Task: estimate the PET-MAD-S 1.6 (machine-learned potential) result for ordered PbHf$_{0.5}$Ti$_{0.5}$O$_3$ [P4/mmm, No. 123] (ordered, space group P4/mmm, 67% unlike pairs).
Answer: cell volume per atom 13.1 Å³/atom

Task: estimate the r²SCAN result for Mn$_5$P$_3$ [I4/mcm, No. 140].
Answer: cell volume per atom 12.3 Å³/atom

Q: What does r²SCAN give for SnGe$_{11}$ [C222, No. 21]?
A: The cell volume per atom is 23.8 Å³/atom.

Task: estimate the PET-OMat-S (machine-learned potential) result for SnAl$_2$Fe$_3$ [P$\bar{3}$m1, No. 164].
Answer: cell volume per atom 13.0 Å³/atom

Task: estimate the HSE06 result for RbSeO$_2$F [P2$_1$/m, No. 11] (ε$_{biax}$ = +1.6% in the (001) plane).
Answer: cell volume per atom 21.8 Å³/atom

Q: What does N12 give for SnPb$_3$MgS$_5$ [R3m, No. 160]?
A: The cell volume per atom is 23.8 Å³/atom.

Task: estimate the WC result for AgH$_2$OCl [Pmma, No. 51].
Answer: cell volume per atom 13.4 Å³/atom

Task: estimate the HISS result for C40 TiSi$_2$ [P6$_2$22, No. 180] (ε$_{biax}$ = -2% in the (10$\bar{1}$0) plane).
Answer: cell volume per atom 13.2 Å³/atom
Experimentally, unstrained TiSi2 (Fddd) has a volume of 14.14 Å³/atom (diffraction).

Task: estimate the AM05 result for Cd2SnS3 [Immm].
Answer: cell volume per atom 21.3 Å³/atom

Task: estimate the PET-MAD-S 1.6 (machine-learned potential) result for SnAu$_5$ [R32, No. 155] (ε$_{biax}$ = -1.5% in the (11$\bar{2}$0) plane).
Answer: cell volume per atom 18.5 Å³/atom
Experiment gives unstrained SnAu5 (R32) a volume of 17.88 Å³/atom (diffraction).

Q: What does PET-OMAD-S (machine-learned potential) give for MoV$_2$O$_8$ [Cmm2, No. 35] (ε$_{biax}$ = +2% in the (010) plane)?
A: The cell volume per atom is 13.3 Å³/atom.
Experimentally, unstrained MoV2O8 (Cmm2) has a volume of 13.18 Å³/atom (diffraction).

Task: estimate the r²SCAN result for ordered Sr$_{0.5}$Ca$_{0.5}$Y$_2$O$_4$ [F$\bar{4}$3m, No. 216].
Answer: cell volume per atom 16.3 Å³/atom